PET-OMAD-S (machine-learned potential) gives Cs2Ca2AsP (space group P4mm, #99) a volume per atom of 34.6 Å3/atom.
r²SCAN+SOC predicts that BaSr4N2S2 (space group C2/m, #12) has a volume per atom of 26.1 Å3/atom.
r²SCAN gives Sr3Sc2Cu2O5Se2 (space group I4/mmm, #139) a volume per atom of 16.0 Å3/atom.
r²SCAN predicts that TiTaIn2 (space group P4/mmm, #123) has a volume per atom of 19.1 Å3/atom.
PBEsol gives TaPt (space group Pmma) (+2% uniaxial strain along [001]) a volume per atom of 16.1 Å3/atom.
PBEsol predicts that MoCu3 (space group P4/mmm, #123) has a volume per atom of 12.3 Å3/atom.
N12 predicts that Ca2CN2Cl2 (space group C2/m, #12) has a volume per atom of 17.9 Å3/atom.
PBEsol predicts that KIn2 (space group Imma, #74) has a volume per atom of 31.0 Å3/atom.
SCAN predicts that PtIr (space group Pmmn, #59) has a volume per atom of 14.2 Å3/atom.
rSCAN gives ScAgGa (space group P-6m2, #187) (uniaxial strain ε = -0.75% along [1-100]) a volume per atom of 18.4 Å3/atom.
PET-OMAD-S (machine-learned potential) gives MgAg3B (space group P63/mmc, #194) a volume per atom of 15.3 Å3/atom.
PBEsol gives Sn2O (space group P-3m1, #164) a volume per atom of 18.8 Å3/atom.
r²SCAN predicts that HfAg5 (space group P4/mmm, #123) ((001) biaxial strain, ε = +2%) has a volume per atom of 18.1 Å3/atom.
MACE-MPA-0 (machine-learned potential) predicts that LaYInGa (space group P4mm, #99) has a volume per atom of 26.9 Å3/atom.
HSE06 predicts that Hf2WSn3 (space group R-3m) has a volume per atom of 20.9 Å3/atom.
r²SCAN predicts that In2BiAs (space group I-42d, #122) has a volume per atom of 33.1 Å3/atom.
PBEsol gives Sb3Al2AsN2P2 (space group Cm, #8) a volume per atom of 20.6 Å3/atom.
r²SCAN predicts that Cs2KNaOI2 (space group Immm, #71) has a volume per atom of 38.1 Å3/atom.
vdW-DF3-opt2 gives SnSe (tin selenide) (space group Fmm2, #42) (remark: doubtful) a volume per atom of 28.7 Å3/atom. As measured, SnSe (Fm-3m) has a volume of 27.27 Å³/atom (diffraction).
B3PW91 gives K2PdO2 (space group Immm, #71) a volume per atom of 16.5 Å3/atom.
PBEsol gives CaSn2Se3 (space group I4/mmm, #139) a volume per atom of 26.2 Å3/atom.
LDA gives TiNi2Si2 (space group I4/mmm, #139) a volume per atom of 12.4 Å3/atom.
r²SCAN gives CsLaO2 (space group R3m) a volume per atom of 21.3 Å3/atom.
PBEsol predicts that TiMoGe4 (space group C2/m, #12) has a volume per atom of 15.2 Å3/atom.
r²SCAN gives Ta2CuAl (space group I4/mmm) a volume per atom of 15.6 Å3/atom.
r²SCAN predicts that Cu3AsSe4 (space group P-43m, #215) has a volume per atom of 21.4 Å3/atom.
PBEsol gives Ga4Se2TeS3 (space group P1, #1) a volume per atom of 23.9 Å3/atom.
HSE12s gives Hf2SnN (space group R3m, #160) a volume per atom of 16.6 Å3/atom.
HSE06 gives BaSr2Ca3Mg6 (space group C2/m, #12) a volume per atom of 35.3 Å3/atom.
Stillinger-Weber (force field) gives HgZnSeS (space group Cc) (-1.2% uniaxial strain along [010]) a volume per atom of 23.8 Å3/atom.
r²SCAN+rVV10 predicts that MgGeO3 (magnesium metagermanate) (space group P21/m, #11) has a volume per atom of 11.9 Å3/atom. Measurements on MgGeO3 (C2/c) find a volume of 10.88 Å³/atom (293 K, diffraction).
PBEsol gives Sc2YN3 (space group Cmcm) a volume per atom of 12.3 Å3/atom.